{"compound": "Li3TmZn5", "space_group": "P-3m1", "method": "r2SCAN, quasi-harmonic to first order", "r²SCAN orientation-averaged coefficient of linear thermal expansion at room temperature [ppm/°C]": 22.4, "r2SCAN Grüneisen parameter γ at room temperature": 1.55, "(∂P/∂T)_V at room temperature (r2SCAN) [MPa/K]": 3.74}
{"compound": "Li5NdB16O28", "space_group": "P1, no. 1", "method": "r2SCAN, quasi-harmonic to first order", "r²SCAN orientation-averaged coefficient of linear thermal expansion at room temperature [ppm/°C]": 4.6, "r2SCAN average linear TEC in the range 300–1000 K [ppm/°C]": 6.4, "r2SCAN Grüneisen parameter γ at room temperature": 0.28, "(∂P/∂T)_V at room temperature (r2SCAN) [MPa/K]": 0.63}
{"compound": "ErGa3", "space_group": "Pm-3m, no. 221", "method": "r2SCAN, quasi-harmonic to first order", "r²SCAN orientation-averaged coefficient of linear thermal expansion at room temperature [ppm/°C]": 18.4, "r2SCAN Grüneisen parameter γ at room temperature": 1.89, "(∂P/∂T)_V at room temperature (r2SCAN) [MPa/K]": 4.13}
{"compound": "LaB6", "space_group": "Pm-3m", "method": "r2SCAN, quasi-harmonic to first order", "r²SCAN orientation-averaged coefficient of linear thermal expansion at room temperature [ppm/°C]": 5.2, "r2SCAN average linear TEC in the range 300–1000 K [ppm/°C]": 7.3, "r2SCAN Grüneisen parameter γ at room temperature": 1.24, "lab value": "linear thermal expansion coefficient = 6.4 10⁻⁶/K (mean from 293 K to between 773 and 1073 K, X-ray lattice constants)"}
{"compound": "thiogallate-type cadmium thioaluminate", "method": "r2SCAN, quasi-harmonic to first order", "r²SCAN orientation-averaged coefficient of linear thermal expansion at room temperature [ppm/°C]": 6.6, "r2SCAN average linear TEC in the range 300–1000 K [ppm/°C]": 7.5, "r2SCAN Grüneisen parameter γ at room temperature": 0.55}
{"compound": "antifluorite beryllium carbide", "method": "r2SCAN, quasi-harmonic to first order", "r²SCAN orientation-averaged coefficient of linear thermal expansion at room temperature [ppm/°C]": 7.2, "r2SCAN average linear TEC in the range 300–1000 K [ppm/°C]": 11.1, "r2SCAN Grüneisen parameter γ at room temperature": 1.36, "lab value": "linear thermal expansion coefficient = 10.5 10⁻⁶/K (293 to 873 K)"}
{"compound": "Ba2MgSi2O7 (barium magnesium disilicate)", "space_group": "C2/c, no. 15", "method": "r2SCAN, quasi-harmonic to first order", "r²SCAN orientation-averaged coefficient of linear thermal expansion at room temperature [ppm/°C]": 9.5, "r2SCAN average linear TEC in the range 300–1000 K [ppm/°C]": 10.7, "r2SCAN Grüneisen parameter γ at room temperature": 1.15, "(∂P/∂T)_V at room temperature (r2SCAN) [MPa/K]": 2.25, "lab value": "linear thermal expansion coefficient = 10.3 10⁻⁶/K (303 to 1273 K, high-temperature X-ray powder diffraction)"}
{"compound": "NaInS2", "space_group": "R-3m, no. 166", "method": "r2SCAN, quasi-harmonic to first order", "r²SCAN orientation-averaged coefficient of linear thermal expansion at room temperature [ppm/°C]": 18.5, "r2SCAN Grüneisen parameter γ at room temperature": 1.53, "linear thermal expansion coefficient along the a axis at room temperature (r2SCAN) [ppm/°C]": 15.1, "r2SCAN b-axis CTE at room temperature [ppm/°C]": 15.1, "coefficient of linear thermal expansion parallel to c at room temperature from DFT with the r2SCAN functional [ppm/°C]": 25.5}
{"compound": "Sc3Be8P8", "space_group": "P-3m1, no. 164", "method": "r2SCAN, quasi-harmonic to first order", "r²SCAN orientation-averaged coefficient of linear thermal expansion at room temperature [ppm/°C]": 8.7, "r2SCAN average linear TEC in the range 300–1000 K [ppm/°C]": 10.6, "r2SCAN Grüneisen parameter γ at room temperature": 1.10, "(∂P/∂T)_V at room temperature (r2SCAN) [MPa/K]": 2.45}
{"compound": "L12 TiPt3", "space_group": "Pm-3m, no. 221", "method": "r2SCAN, quasi-harmonic to first order", "r²SCAN orientation-averaged coefficient of linear thermal expansion at room temperature [ppm/°C]": 9.3, "r2SCAN average linear TEC in the range 300–1000 K [ppm/°C]": 9.6, "r2SCAN Grüneisen parameter γ at room temperature": 2.68, "(∂P/∂T)_V at room temperature (r2SCAN) [MPa/K]": 7.14}
{"compound": "ThSe2 (thorium diselenide)", "space_group": "Fm-3m, no. 225", "method": "r2SCAN, quasi-harmonic to first order", "r²SCAN orientation-averaged coefficient of linear thermal expansion at room temperature [ppm/°C]": 10.4, "r2SCAN average linear TEC in the range 300–1000 K [ppm/°C]": 10.6, "r2SCAN Grüneisen parameter γ at room temperature": 1.73}
{"compound": "Ta8Ni8GeSi7", "space_group": "Pm", "method": "r2SCAN, quasi-harmonic to first order", "r²SCAN orientation-averaged coefficient of linear thermal expansion at room temperature [ppm/°C]": 7.3, "r2SCAN average linear TEC in the range 300–1000 K [ppm/°C]": 8.0, "r2SCAN Grüneisen parameter γ at room temperature": 1.81, "(∂P/∂T)_V at room temperature (r2SCAN) [MPa/K]": 5.05}